Simulation summary

sulvanite copper niobium selenide by r2SCANh → computed least direct gap 2.66 eV, density 5.44 g/cm³, energy above competing phases -116 meV/atom; vs experimental value: smallest direct gap = 2.45 eV (powder, optical absorption)
orthorhombic SnCdSeBr2 (space group Cmcm, orthorhombic) by r2SCAN+rVV10 → energy of formation -0.81 eV/atom
CaRuCuGa (space group R3m) by r2SCAN → density 5.81 g/cm³, cohesive energy 3.94 eV/atom, states at Fermi level 0.501 per eV per atom
tetragonal potassium vanadium trifluoride (space group I4/mcm, tetragonal) by r2SCAN+U → net moment 0.00 μB/atom
rhombohedral Mg2La6As7 (space group R-3, rhombohedral) by r2SCAN → volume 28.4 Å³/atom
ScCrVO7 (space group R3) by r2SCAN+U → net moment 0.00 μB/atom
rhombohedral ordered Cs0.875Rb0.125PF6 (space group R-3, rhombohedral) by r2SCAN0 → volume 16.4 Å³/atom
Cr2VO7 (space group P-1) by r2SCAN+U → energy of formation -2.06 eV/atom
antiperovskite PtCr3N by PBE → density 10.42 g/cm³, energy above competing phases -15 meV/atom, cohesive energy 5.02 eV/atom, states at Fermi level 0.83 per eV per atom
Sr2NiTeO6 (space group I4/m) by r2SCAN → largest atomic moment 1.65 μB, magnetisation 0.00 T, lead of parallel spins over the best other order -34 meV per magnetic atom
orthorhombic BaCs2Te2 (space group Ibam, orthorhombic) by r2SCAN+rVV10 → energy of formation -1.45 eV/atom
Ru2TaSi (space group I4/mmm) by PBE → computed band gap 0.00 eV